Experiment gives TaO2F (Pm-3m) an optical gap of 4.1 eV (powder, diffuse reflectance). TaO2F (P3121) was studied in HSE06, where its computed direct gap Eg^dir equals 4.85 eV. When GdBiO3 (fluorite-type cubic, Fm-3m) is measured, the band gap is 2.25 eV (powder, UV-Vis diffuse reflectance). GdBiO3 (Cc) was studied in HSE06, where its computed direct gap Eg^dir equals 2.91 eV.